We ran DFT-HSE06 on NaO2Tl (space group R-3m, #166) and found that its calculated VBM–CBM gap is 1.87 eV. We ran DFT-r2SCAN on AsGe2Sc4Se (space group R-3m, #166) and found that its heat of formation is -1.26 eV/atom. When B3GaMgTi (space group P-3m1, #164) is calculated with DFT-r2SCAN, the crystallographic density Dx is 4.34 g/cm3, the signed distance to the hull of all other phases (positive above) is 52 meV atom⁻¹, the cohesive energy is 5.22 eV/atom and the electronic density of states at the Fermi level N(EF) is 0.21 per eV per atom. We ran r²SCAN+D4 on tungsten dichloride dioxide (space group Cc, #9) and found that its calculated VBM–CBM gap is 2.49 eV. Measurements on it find a band gap of 2.8 eV (UV-vis diffuse reflectance). We ran r²SCAN+rVV10 on Cs3NaAu (space group Cmcm) (remark: the magnetic order is undecided) and found that its maximum magnetic moment on an individual atom is 0.01 μ_B, its net magnetization is 0.01 T and its spin polarization ratio at the Fermi energy (absolute value) is 1 %. We ran r²SCAN+rVV10 on the (0 1 0) surface of H5N8O2Re3W2 (space group Cm, #8) and found that its E_vac − EF is 4.51 eV. When ClKO2Te2Th2 (space group P4/nmm, #129) is calculated with DD-RSH-CAM with spin-orbit coupling, the calculated DD-RSH-CAM minimum direct gap minus fundamental gap is 0.00 eV. We ran DFT-r2SCAN on nickel metavanadate (space group C2/m, #12) and found that its shear modulus G is 29 GPa and its E is 70 GPa. When the (0 1 0) surface of O36SiZr36 (space group Cm, #8) is calculated with DFT-PBEsol, the surface energy per unit area is 1.94 J/m². We ran DFT-r2SCAN on NaAlGe2P4 (space group Pc) and found that its shear modulus G is 27 GPa and its E is 72 GPa. We ran r²SCAN+rVV10 on Li2Pd4GeSi (space group P21/m) and found that its heat of formation is -0.63 eV/atom. We ran the study of a defect (r²SCAN, against HSE06's band edges, with one trapped carrier's self-interaction removed) on Ba on K's site in KYCdTe3 (space group Cmcm) and found that its energy of formation of the defect with the Fermi energy at the gap centre, in the growth limit that favours it is 0.10 eV.